Simulation summary

Ag4Cd2Si2SeS7 (Pm, no. 6); PET-OMat-S (machine-learned potential); cell volume per atom: 23 Å^3/atom
HfAuCu (P4/nmm, no. 129); HSE12+SOC; cell volume per atom: 17 Å^3/atom
Cu2CdGeS2Se2 (Fmm2, no. 42), ε_biax = -2.4% in the (001) plane; PET-OMAD-S (machine-learned potential); cell volume per atom: 21 Å^3/atom
MnCoNiMg (F-43m, no. 216); MS-PBEl; cell volume per atom: 13 Å^3/atom
HfZr2Se3Te3 (P3m1, no. 156); rev-vdW-DF2; cell volume per atom: 28 Å^3/atom
Mg2HgZn3S6 (P3m1, no. 156); HSE06; cell volume per atom: 22 Å^3/atom
Cs4Na2Li2TeSe3 (Fmm2), at 1.5 GPa; PET-OMat-S (machine-learned potential); cell volume per atom: 32 Å^3/atom
SnHf3CGe3 (P3m1, no. 156); PBEsol (remark: doubtful: it relaxed to a cell whose proportions differ from the given one's by over 8%); cell volume per atom: 24 Å^3/atom
wurtzite cadmium selenide, ε_biax = -1% in the (10-10) plane; BEEF-vdW; cell volume per atom: 30 Å^3/atom [lab value: unstrained CdSe (P63mc): volume = 28.05 Å³/atom (diffraction)]
TiZrTa2Ge2 (I4mm, no. 107); r2SCAN+SOC; cell volume per atom: 18 Å^3/atom
Gd6Ga2CO (Fm-3m, no. 225); r2SCAN; cell volume per atom: 23 Å^3/atom
SrAg2GeS3Se (P1, no. 1); HISS; cell volume per atom: 23 Å^3/atom
BeCd3Te4 (I-42m, no. 121); PBEsol; cell volume per atom: 31 Å^3/atom
YAt3 (Cmcm); PET-MAD-S 1.6+D3(BJ) (machine-learned potential); cell volume per atom: 39 Å^3/atom
Ga3P2As (I-4m2, no. 119); SCAN+rVV10; cell volume per atom: 21 Å^3/atom
CrReNi8 (P4/m, no. 83); r2SCAN; cell volume per atom: 11 Å^3/atom
CaSnTe2 (R-3m, no. 166); PBEsol; cell volume per atom: 32 Å^3/atom
LaPtGe2Si (I4mm); OFR2; cell volume per atom: 19 Å^3/atom
B2Al2NP3 (C2, no. 5); HISS; cell volume per atom: 13 Å^3/atom
Ta3MoC4 (Pmmm, no. 47); r2SCAN; cell volume per atom: 11 Å^3/atom
Al6As5Sb (P-4m2), at 2 GPa; GFN1-xTB (tight binding); cell volume per atom: 22 Å^3/atom
Cs2Sn2Cl5I (Amm2, no. 38), ε_biax = +2% in the (001) plane; r2SCAN; cell volume per atom: 39 Å^3/atom
K3NaS4O10 (Pm, no. 6); r2SCAN; cell volume per atom: 16 Å^3/atom
LaInSi2 (P-3m1, no. 164), ε_biax = -4.5% in the (11-20) plane; r2SCAN; cell volume per atom: 23 Å^3/atom
Ti2Pt2GeSi (R3m), -3% biaxial strain in the (0001) plane; r2SCAN; cell volume per atom: 17 Å^3/atom
Li4RaSb2 (R-3m, no. 166), ε_biax = +0.5% in the (0001) plane; r2SCAN; cell volume per atom: 26 Å^3/atom
CaIn4Bi2 (C2/m, no. 12); vdW-DF3-opt2; cell volume per atom: 28 Å^3/atom
Mg3Sn2Se5 (R-3m, no. 166); SOGGA; cell volume per atom: 23 Å^3/atom
Be2CdZn2Te5 (I-4m2, no. 119); HSE06; cell volume per atom: 27 Å^3/atom
Mg6Ag2Pd (P-3m1, no. 164); PBEsol; cell volume per atom: 18 Å^3/atom
TaRuIrRh (Pmmm, no. 47); PBEsol; cell volume per atom: 14 Å^3/atom
ZrTiTe4 (P2/m, no. 10), external pressure of 1.5 GPa; r2SCAN+D3(BJ); cell volume per atom: 28 Å^3/atom